Calculated properties

Crystal	Space group	Case	Method	Remark	Calculated band gap [eV]	lab value
AgCuAl4(11-20)	P3m1	7.1 Å thick film	HISS	-	0.0	-
Rh8Co(100)	I4/mmm	8.0 Å thick film	r²SCAN	not the ground state	0.0	-
Zr2Pd2Au(001)	Cmcm	4.9 Å thick film	HSE	-	0.0	-
wurtzite InBi(11-20)	-	4.7 Å thick film	HSE	-	1.7	-
Y3Sb2S	P-3m1	(10-10) surface, 14.4 Å film	HSE	-	0.0	-
CaO2	-	(001) film, about 14 Å thick	r²SCAN	-	2.4	-
Pb2SnSe3	C2/m	-	OFR2	doubtful: the gap is so narrow that the bands may be crossed or inverted	0.1	Pb2SnSe3 (alloy, Fm-3m): band gap 0.1 eV (film, doped, 2 K, infrared Landau-level magneto-spectroscopy)
PtAg3Zn4	-	(110) slab, thickness ≈ 8 Å, Au substituted for the outermost Ag	GAM	-	0.0	-